Computed values

formula & symmetry & system & experiment & method & result \\
\hline
NaYSnTe3 & Imm2 & temperature: 600, bands: hse06, carriers: holes, doping: 19 & - & strained cells' stresses (r²SCAN+rVV10) & longitudinal modulus used as AMSET input 67 GPa \\
Eu2Ta4WMoS12 & Amm2 & - & - & r²SCAN & ΔE_f -1.4 eV atom⁻¹ \\
LaAu3In2 & #194 & - & - & r²SCAN & hyperbolic bandwidth 0.00 eV; chroma √(a*² + b*²) 1; lightness index L* 86; CIELAB a* 0.00; yellowness (b*) -1; minimum ħω_p over polarizations 3.12 eV \\
Er2O2Se (erbium oxyselenide) & #164 & - & - & r²SCAN & ΔE_f -3.5 eV atom⁻¹ \\
MgGeN2 (magnesium germanium nitride) & #122 & temperature: 300 & - & r²SCAN & lattice thermal conductivity along the most conductive direction at 300 K (BTE, r2SCAN) 70.86 W/(m·K); directionally averaged lattice thermal conductivity κ_l at 300 K for a monoisotopic composition (Peierls–Boltzmann equation, r2SCAN) 75.28 W/(m·K); 4-phonon to total scattering rate ratio for heat-carrying modes (phonon BTE, r2SCAN, 300 K) 1.8 %; κ-weighted median phonon MFP (r2SCAN, BTE, 300 K) 188.1 nm; r2SCAN phonon thermal conductivity in the a direction at 300 K from Boltzmann transport theory 65.56 W/(m·K); lattice thermal conductivity along the b axis at 300 K (BTE, r2SCAN) 65.56 W/(m·K) \\
NbVO2Cl4 & P1 & - & - & r²SCAN & B_0 16 GPa \\
GaSeCl & #156 & - & - & r²SCAN+rVV10 & cell volume per atom 26 Å³ per atom \\
YBO3 (yttrium borate) & #167 & (10-17)-oriented surface & - & r²SCAN & surface energy per unit area 1.1 J/m2 \\
Li9O4 & P-31m & - & - & r²SCAN & phonon frequency with the largest IR intensity 443 cm-1; integrated intensity of the strongest infrared band 3119 km/mol per formula unit; volume-normalised total infrared band strength 51.68 km/mol per Å³; strongest IR peak intensity normalized to the sum of all IR intensities 54 %; frequency of the highest optical mode at q = 0 neglecting LO–TO splitting 661 cm-1 \\
Y2S3 (yttrium sulfide) & #176 & - & - & r²SCAN & G 27 GPa; elastic modulus 67 GPa \\
AlTi4N5 & #166 & spin-orbit: if heavy & - & r²SCAN with the coupling to phonons & linear specific heat coefficient γ_el (r2SCAN, incl. any SOC correction) 12.54 mJ/(mol K²) \\
Ge4Se3S & #160 & - & GeS0.25Se0.75 (alloy, Pnma): band gap 1.27 eV (nanostructure, diffuse reflectance) & HSE & calculated energy gap 0.3 eV \\